DFT results

| compound | space group | case | measured | theory | V/N [Å3/atom] |
|---|---|---|---|---|---|
| Al5In2As4P3 | R3m | at a pressure of 0.5 GPa | - | r2SCAN | 23.1 |
| TiKCl3 | P63/mmc | - | - | r2SCAN | 24.4 |
| ZnAgF3 | Pm-3m | - | volume = 11.77 Å³/atom (diffraction) | PET-OMat-S (machine-learned potential) | 13.5 |
| Ag2P2Se7 | C2/m | - | - | MACE-MPA-0 (machine-learned potential) | 26.9 |
| AgUSi | P63/mmc | - | - | PBEsol | 18.0 |
| Ir2Co4TaTi | Pmm2 | - | - | PBEsol | 12.4 |
| SnIn3 | P63/mmc | - | - | r2SCAN | 26.7 |
| Ni3Mn3Sc5Mg | Imm2 | - | - | PBEsol | 15.6 |
| Au3Al5 | Pmmm | - | - | MS-PBEl | 16.2 |
| In3Lu2Ce | P4/mmm | - | - | PBEsol+U | 24.4 |
| NiPd2 | Pnma | magnetic ordering: ferromagnetic | - | r2SCAN | 13.7 |
| MgAs2O6 | P-421m | - | - | SevenNet-0 (machine-learned potential) | 10.2 |
| K2CaCd2Te4 | C2/m | - | - | r2SCAN | 35.3 |
| Al5PtCoTa | Pmm2 | - | - | SOGGA11 | 15.0 |
| ordered MgSe0.5Te0.5 | Pmn21 | ordering with Pm symmetry, 50% of pairs unlike | - | PBEsol | 29.5 |
| SnTiSe4O12 | P-1 | - | - | MACE-MPA-0 (machine-learned potential) | 15.6 |
| NiCo3Ge4 | C2/m | - | - | HSE06 | 12.9 |
| AlIn3NAs3 | P3m1 | - | - | GFN1-xTB (tight binding) | 22.7 |
| layered perovskite strontium pyroniobate | Cmc21 | -3% (001) biaxial strain | unstrained Sr2Nb2O7 (Cmc21): volume = 13.58 Å³/atom (diffraction) | r2SCAN | 13.5 |
| HfSe2I2 | P-1 | - | - | PET-MAD-S 1.6+D3(BJ) (machine-learned potential) | 31.8 |
| GaHgCl4 | P-1 | at a pressure of 2 GPa | - | PBEsol+D3(BJ) | 21.8 |
| Na6AsPS8 | Pm | +1% [001] uniaxial strain | - | PBEsol | 26.2 |
| pyrite-type GeN2 | - | -1% (001) biaxial strain | - | PET-OMAD-S (machine-learned potential) | 8.4 |
| WSe2 | P-6m2 | -3% biaxial strain in the (0001) plane | unstrained WSe2 (P63/mmc): volume = 20.26 Å³/atom (diffraction) | rev-vdW-DF2 | 20.2 |